NiPdPtFe (Pmmm), (010) in-plane biaxial strain of -4.5% by DFT (PBEsol) → volume 12.5 Å³ per atom
tetragonal Fe₂BaAs₂, -1.5% biaxial strain in (001), no Poisson relaxation by PET-MAD-S 1.6 (machine-learned potential) → energy relative to the unstrained cell 5.940 meV/atom, mean in-plane stress, positive in tension -3.314 GPa
Al₂ScN₃ (P3m1), +2% biaxial strain in (0001), no Poisson relaxation by AM05 → energy relative to the unstrained cell 11.91 meV/atom, mean in-plane stress, positive in tension 7.651 GPa
SnPdAg₂ (Pm) by SevenNet-0 (machine-learned potential) → energy of formation -0.21 eV per atom
4H-SiC (P63mc), at 3 GPa by MACE-MPA-0 (machine-learned potential) → volume 10.4 Å³ per atom [experimental value: SiC (R3m) at ambient pressure: volume = 10.33 Å³/atom (diffraction)]
TiWNb₂O₈ (Pm), (001) in-plane biaxial strain of +0.8% by DFT (r2SCAN) → longest distance from Ti to its first shell of neighbours 2.015 Å, strain normal to the (001) plane -1.030 %
Zr2CN (R-3m) by MACE-MPA-0 (machine-learned potential) → energy relative to the P3m1 order -14.95 meV/atom
ScOH (Fddd) by MACE-MPA-0 (machine-learned potential) → shear modulus (Hill average) 64.06 GPa, Young's modulus (Hill average) 163.2 GPa
WTiSi₄ (Cmmm) by r2SCAN+rVV10 (remark: doubtful: it includes the strain energy of another functional's geometry) → energy of formation -0.37 eV per atom
MnTiP2 (P-3m1) by PET-OMat-S (machine-learned potential) → lowest optical phonon at the zone centre (negative if imaginary) 220.3 cm⁻¹
ZrAl₆SrO₁₂ (C2) by HSE06@PBE → theoretical smallest direct gap 5.403 eV
WZrGe2Si2 (Amm2), on the lattice of WMoGe2Si2 by DFT-LDA → density of states within about 0.4 eV of the Fermi level 0.318 states/eV per atom